DFT results

With AM05, we obtain for ScPb2NbO6 [Pmm2] (remark: doubtful: it includes the strain energy of another functional's geometry) a ΔEf of -2.26 eV/atom.

Calculations on zirconium silicate [Fmmm] (with the lattice vectors of GeSiO4) with PBE yield a theoretical min. direct gap of 3.785 eV.

Calculations on a sheet of SiPH6F with PW91 yield a hole eff. mass (directional harmonic avg.) of 3.339 m_0.

With PBE, we obtain for a sheet of hafnium disulfide (uniaxial strain εyy = +3%, y in-plane and ⊥ shortest lattice vector) an energy relative to the unstrained structure of 8.035 meV/atom and a σ2D (uniaxial, tensile positive) of 2.194 N/m.

Calculations on L10 MnPd [P4/mmm] with PBEsol (remark: doubtful: the run may have ended in a false, metastable or unconverged electronic or spin state) yield a near-Fermi-level density of states (DOS, window half-width ≈ 0.4 eV) of 0.484 states/eV per atom.

Calculations on Co5Ag2Cu [P3m1] with MACE-MPA-0 (machine-learned potential) (remark: without LO-TO splitting) yield a highest optical phonon frequency at Γ of 228 cm^-1.

With r2SCAN, we obtain for LaYPt4Ga4 [P4mm] (remark: doubtful: it includes the strain energy of another functional's geometry) a ΔEf of -1.06 eV/atom.

Calculations on HfNb3Ge4 [Pmmn] with r2SCAN yield a theoretical band gap Eg of 0.00 eV.

Calculations on Ga2CS [R3m] (+2% [0001] uniaxial strain) with HSE06@PBE yield a theoretical band gap Eg of 1.68 eV.

Calculations on a sheet of GST124 with vdW-DF2 yield a theoretical band gap Eg of 0.23 eV.

Calculations on Ta2Nb2CN3 [I4/mmm] (at 10 GPa) with PBEsol yield a cell volume per atom of 10.3 Å³ per atom.

With PET-MAD-S 1.6 (machine-learned potential), we obtain for InAlAsSb [Pmm2] (+2.4% (001) biaxial strain) a cell volume per atom of 29.3 Å³ per atom.

With SevenNet-l3i5+D3(BJ) (machine-learned potential), we obtain for WMoSe4 [P-6m2] (+2% biaxial strain in the (0001) plane) an energy relative to the unstrained structure of 10.22 meV/atom and a ⟨σ∥⟩ (tension positive) of 3.982 GPa.

With GFN1-xTB (tight binding), we obtain for WZ gallium arsenide (+2.4% biaxial strain parallel to (0001), zero out-of-plane strain) a lowest optical phonon frequency at Γ (imaginary shown as negative) of 49.77 cm^-1.

Calculations on Ti2Nb2CN3 [Pmmm] (+2% biaxial strain in the (100) plane, other dimensions held) with LDA yield a theoretical band gap Eg of 0.00 eV.

Calculations on BaSrNb2O6 [Fm-3m] with LDA yield a B0 of 203 GPa.

Calculations on RuCoNi2Si8 [P2/m] with LDA yield a B0 of 178 GPa.

Calculations on Co8GeSi7 [Pm] with PET-OMat-S (machine-learned potential) yield a B0 of 176 GPa.

With PET-OMat-S (machine-learned potential), we obtain for iron vanadate-II (remark: not the ground state) a cell volume per atom of 12.4 Å³ per atom. When it is measured, the volume is 11.86 Å³/atom (diffraction).

With PBEsol, we obtain for Ni [Fm-3m] a ρ of 9.387 g/cm3, a mean nearest-neighbour distance of 2.449 Å, a lattice parameter along the a axis of 3.463 Å and a ⟨d⟩ from the Ni site to its 12 NNs of 2.449 Å. As measured, it has a density of 8.9 g/cm³ (cubic, 293 K) and a = 3.524 Å (fcc).

Calculations on IrNiGeSi [Pmc2_1] (+3.6% [001] uniaxial strain) with PET-OMat-S (machine-learned potential) yield a cell volume per atom of 14.1 Å³ per atom.

Calculations on HfZrN2 [P-6m2] (+1% [1-100] uniaxial strain) with WC yield a near-Fermi-level density of states (DOS, window half-width ≈ 0.2 eV) of 0.260 states/eV per atom.

With r2SCAN, we obtain for La4PdZnO8 [C2/m] (remark: doubtful) a me* of 0.62 m_0.

With PET-OMat-S (machine-learned potential), we obtain for AuCoSn2 [P3m1] (remark: without LO-TO splitting) a highest optical phonon frequency at Γ of 212 cm^-1.

Calculations on BaFeO3 [Pm-3m] with r2SCAN yield a net magnetization of 0.80 μB/atom. As measured, it has a saturation moment per atom of 0.7 μB (cubic perovskite, powder, in a saturating field, magnetisation).

With PBEsol, we obtain for TaSbO5 [I4mm] (at 20 GPa) a lattice parameter along the a axis of 5.254 Å, a cell length c of 7.881 Å, a ρ of 5.842 g/cm3, a mean nearest-neighbour distance of 1.823 Å and a volumetric change of -15.61 %.

With PBE, we obtain for Mg2SSe [P3m1] (at 1 GPa) a cell volume per atom of 24.4 Å³ per atom.

Calculations on Ir3NiSi4 [R3] with LAK yield a near-Fermi-level density of states (DOS, window half-width ≈ 0.2 eV) of 0.265 states/eV per atom.

Calculations on D03 TaW3 with PBE yield a near-Fermi-level density of states (DOS, window half-width ≈ 0.2 eV) of 0.388 states/eV per atom and an avg. Fermi velocity vF of 7.763 10⁵ m/s.

Calculations on PdAuSn8 [C222] (+0.75% (001) biaxial strain) with MACE-MPA-0 (machine-learned potential) yield an energy relative to the unstrained structure of 0.685 meV/atom and a ⟨σ∥⟩ (tension positive) of 0.571 GPa.

With PBEsol, we obtain for Sc3In2N5 [R-3m] (+1.6% biaxial strain parallel to (0001), zero out-of-plane strain) (remark: doubtful: the differences between the cells may be largely numerical noise or rounding) a me* of 0.38 m_0.

With r²SCAN+D3(BJ), we obtain for stishovite (SiO2) [P42/mnm] (remark: doubtful: it includes the strain energy of another functional's geometry) a ΔEf of -2.86 eV/atom. Experiment gives it a formation enthalpy of -874.4 kJ/mol (stishovite, 298 K).